First-principles data

r²SCAN gives tetragonal LaPd6Te2 [I4mm] a formation energy from the elements of -0.55 eV/atom.
PET-MAD-S 1.6 (machine-learned potential) gives rhombohedral Ca4N2BrI [R-3m] a formation energy from the elements of -1.57 eV/atom.
HSE predicts that tetragonal Pb6Cd2TeSSe6 [I4mm] has a formation energy from the elements of -0.54 eV/atom.
HSE predicts that tetragonal SnPbTi2O6 [I4mm] has a formation energy from the elements of -2.40 eV/atom.
HSE predicts that monoclinic BaSr4O5 [C2/m] has a formation energy from the elements of -2.70 eV/atom.
PET-OMat-S (machine-learned potential) gives orthorhombic WCo5Pt6 [Cmmm] a formation energy from the elements of -0.13 eV/atom.
HSE predicts that tetragonal MgLaPd2Zn [I-4m2] (remark: doubtful: it includes the strain energy of another functional's geometry) has a formation energy from the elements of -0.77 eV/atom.
HSE gives tetragonal HfTa4Ir5 [P4/mmm] (remark: doubtful: it includes the strain energy of another functional's geometry) a formation energy from the elements of -0.75 eV/atom.
GGA-PBEsol gives monoclinic Hg2Zn3Se3STe [Pm] a formation energy from the elements of -0.40 eV/atom.
r²SCAN+rVV10 predicts that tetragonal RuRh2NiAl4 [P4mm] has a formation energy from the elements of -0.95 eV/atom.
WC predicts that beta-bismuth tantalate (remark: doubtful: it includes the strain energy of another functional's geometry) has a formation energy from the elements of -2.34 eV/atom.
GGA-PBEsol predicts that PtNi6Zn2 [C2/m] has a formation energy from the elements of -0.14 eV/atom.
r²SCAN+D3(BJ) predicts that Ba4Pt8As3P [C222] has a formation energy from the elements of -0.88 eV/atom.
LDA predicts that Cu4ZnAl [C2/m] (remark: doubtful: it includes the strain energy of another functional's geometry) has a formation energy from the elements of -0.14 eV/atom.
vdW-DF2 gives L12 Pt3Sn [Pm-3m] (remark: doubtful: it includes the strain energy of another functional's geometry) a formation energy from the elements of -0.08 eV/atom. In experiments on Pt3Sn (Pm-3m), the formation enthalpy is -200.8 kJ/mol (298 K, direct calorimetry).
PET-OMat-S (machine-learned potential) predicts that orthorhombic NbW2Mo4 [Fmmm] has a formation energy from the elements of -0.03 eV/atom.
BLYP gives trigonal Y3Sb2Te [P-3m1] (remark: doubtful: it includes the strain energy of another functional's geometry) a formation energy from the elements of -1.29 eV/atom.
GGA-PBEsol gives monoclinic Pd5PtGe8 [P2/m] a formation energy from the elements of -0.34 eV/atom.
MACE-MPA-0 (machine-learned potential) gives monazite-type strontium selenate a formation energy from the elements of -1.87 eV/atom. When SrSeO4 (P21/c) is measured, the formation enthalpy is -1143 kJ/mol, or -1.974 eV/atom (298 K).
optB88-vdW gives a two-dimensional crystal of monoclinic W3Mo2S7Se3 [Cm] (1-layer) a formation energy from the elements of -0.85 eV/atom.
LDA gives LaAgO [P4/nmm] (remark: doubtful: it includes the strain energy of another functional's geometry) a formation energy from the elements of -2.12 eV/atom.
r²SCAN predicts that orthorhombic Sr2AcYO4I2 [Amm2] has a formation energy from the elements of -3.12 eV/atom.
r²SCAN predicts that tetragonal ThAsS [P4/nmm] has a formation energy from the elements of -1.78 eV/atom.
GGA-PBEsol gives monoclinic Ga2Si2O7 [P21/c] a formation energy from the elements of -2.40 eV/atom.
GGA-PBEsol predicts that orthorhombic BaPb4Te2S3 [Imm2] has a formation energy from the elements of -0.73 eV/atom.
r²SCAN+rVV10+SOC predicts that ZnInF6 [R-3] (remark: doubtful: it includes the strain energy of another functional's geometry) has a formation energy from the elements of -2.31 eV/atom.
r²SCAN+SOC gives orthorhombic Hf2ZnC [Cmcm] (remark: doubtful: it includes the strain energy of another functional's geometry) a formation energy from the elements of -0.72 eV/atom.
GGA-PBEsol predicts that tetragonal TiNb2Mn3 [P4/mmm] has a formation energy from the elements of -0.22 eV/atom.
r²SCAN+SOC predicts that orthorhombic Mg2Y3Au3Zn [Amm2] (remark: doubtful: it includes the strain energy of another functional's geometry) has a formation energy from the elements of -0.79 eV/atom.
MS2 predicts that MgGaAlSe2Te2 [C2] (remark: doubtful: it includes the strain energy of another functional's geometry) has a formation energy from the elements of -0.75 eV/atom.
MS-PBEl predicts that monoclinic Cd4Sn3GeAs8 [C2] has a formation energy from the elements of -0.11 eV/atom.
HSE gives monoclinic SnGeS2Se2 [P21/m] (remark: doubtful: it includes the strain energy of another functional's geometry) a formation energy from the elements of -0.25 eV/atom.